Calculated properties

Formula	Space group	Method	Reuss lower bound on the bulk modulus at room temperature from GGA-PBEsol [GPa]	observed
Zr2Co	I4/mcm	PBEsol, Reuss's bound at 300 K	119.7	bulk modulus = 100 GPa (tetragonal CuAl2-type, 303 K, high-pressure synchrotron XRD)
Mg5Rh8As3	Pm-3m	PBEsol, Reuss's bound at 300 K	147.9	-
PrAgAs2	Pnma	PBEsol, Reuss's bound at 300 K	80	-
CeCo6Ni6B6 (cerium cobalt nickel boride)	R-3m	PBEsol, Reuss's bound at 300 K	228.1	-
LaLi2Se2I	P-3m1	PBEsol, Reuss's bound at 300 K	28.4	-
TbB2C2	P4/mbm	PBEsol, Reuss's bound at 300 K	159	-
LuCuAs2 (lutetium copper arsenide)	P4/nmm	PBEsol, Reuss's bound at 300 K	96.8	-
ThU3B8 (thorium uranium boride)	P6/mmm	PBEsol, Reuss's bound at 300 K	193.1	-
intermetallic Dy2Tl5In	P4/mmm	PBEsol, Reuss's bound at 300 K	53.9	-
LuRhPdGe2 (lutetium rhodium palladium germanide)	I-4m2	PBEsol, Reuss's bound at 300 K	127.9	-
intermetallic Zr2Ga	I4/mcm	PBEsol, Reuss's bound at 300 K	110.9	-
KPd2Si2	I4/mmm	PBEsol, Reuss's bound at 300 K	58.3	-
Ti5CuSb3	P63/mcm	PBEsol, Reuss's bound at 300 K	126.1	-
Zr3B4C	R-3m	PBEsol, Reuss's bound at 300 K	236	-
orthorhombic SnPdYb	-	PBEsol, Reuss's bound at 300 K	80.4	-
intermetallic BaAl4	I4/mmm	PBEsol, Reuss's bound at 300 K	51.7	-